Calculated properties

formula  space group  system  measured  functional  remark  calculated band gap [eV]
Cd2TeSO8  P-4m2  -  -  HSE06  -  4.03
CuSr₂O₂I  R3̄m, No. 166  -  -  GW (G0W0@r2SCAN)  -  3.75
C14H10N4O4  P-1  at 1.5 GPa  -  LDA  -  2.38
CoNi₂Pd intermetallic  P4/mmm, No. 123  +2% biaxial strain in the (001) plane, other dimensions held  -  PBEsol  -  0.00
MnTe  P42/mnm  -  MnTe (NiAs type, P63/mmc): band gap = 1.27 eV  PBEsol+SOC  not the ground state  0.00
In3GaAs2Sb2  Pmm2  +3% biaxial strain in the (001) plane, other dimensions held  -  GAM  -  0.00
zinc vanadium oxide ZnV₂O₆  C2, No. 5  -1% uniaxial strain along [100]  ZnV2O6 (C2): optical gap = 2.09 eV (from a Tauc plot for an indirect gap, at an unstated temperature, by diffuse reflectance, on a powder)  DD-r2SCANH  -  4.74
Mg₄Na₂KCsAs₄  I4mm, No. 107  -  -  PBE0  -  2.08